crystal & space group & system & theory & remark & result & experimental value \\
\hline
Zr4CP4 & I4/mmm & (100) facet, film 4.6 angstroms in thickness & DFT (PBEsol) & - & EA 3.79 eV & - \\
ScAgSn & P31m & Sc_Sn^0 center (next to 6 Ag and 3 Sc), 27 atoms/cell & DFT-LDA & - & average DOS within approximately ±0.4 eV of the Fermi level 0.590 states/eV per atom & - \\
Si2Ge2H & - & sheet, with Cl for the outermost H & DFT (PBEsol) & - & computed energy band gap 0.25 eV & - \\
In2AsSb & R3m & (11-20) surface, 6.7 Å film & PBE+D3(BJ) & - & computed energy band gap 0.29 eV & InAs0.50Sb0.50 (alloy, zinc blende, F-43m): band gap 0.11 eV (film, 5 K, magneto-infrared transmission) \\
beta-Ga2O3 & - & N_O center (site 3 of 3), 16.7% N doping & DFT (PBEsol) & - & net spin magnetisation per cell 1 μ_B; highest spin moment of any atom 0.555 μ_B & - \\
MgTaNbO6 & P-42_1m & - & DFT (PBEsol) & - & mean atomic volume 11.4 Å³ per atom & - \\
low quartz (SiO2) & - & (0001) facet, film 11.0 angstroms in thickness & PBE+D3(BJ) & - & EA 4.22 eV & SiO2 (amorphous): electron affinity 0.9 eV (298 K) \\
ilmenite-type NiTiO3 & - & - & optB88-vdW+U & not the ground state & highest spin moment of any atom 1.754 μ_B & ordered moment 2.2 μB (trigonal, for Ni, 4.2 K) \\
SnSi2 & C2/m & (100) facet, 18.5 Å thick hydrogen-passivated film & HSE06 hybrid DFT & - & EA 3.64 eV & - \\
AgRhO2 & P6_3/mmc & (10-10) facet, film 10.6 angstroms in thickness & MACE-MPA-0+D3(BJ) (machine-learned potential) & - & specific surface energy 1.18 J m⁻² & - \\
ordered PtGe0.5Si0.5 & P2_1/m & (010) facet, film 7.4 angstroms in thickness & rSCAN & - & work function 4.87 eV & - \\
ZrSnS4 & P2/m & isolated sheet, layer count 1 & PBE+D3(BJ) & - & EA 6.24 eV & - \\
HfTi2VO8 & Pm & - & r2SCAN meta-GGA & - & highest spin moment of any atom 0.970 μ_B & - \\
β-GaS & - & isolated sheet, 4L & PBE+D3(BJ) & - & valence band maximum below the vacuum level 5.70 eV & GaS (P63/mmc): ionisation energy 6.5 eV \\
MoReS4 & P-1 & P_S center (site 3 of 4), 1/16 substitution & PET-OMat-S (machine-learned potential) & doubtful: it includes the strain energy of another functional's geometry & energy of substitution 0.44 eV & - \\
CsI3 & Pnma & (001) facet, film 10.1 angstroms in thickness & r2SCAN+rVV10 & doubtful: it includes the strain energy of another functional's geometry & specific surface energy 0.17 J m⁻² & - \\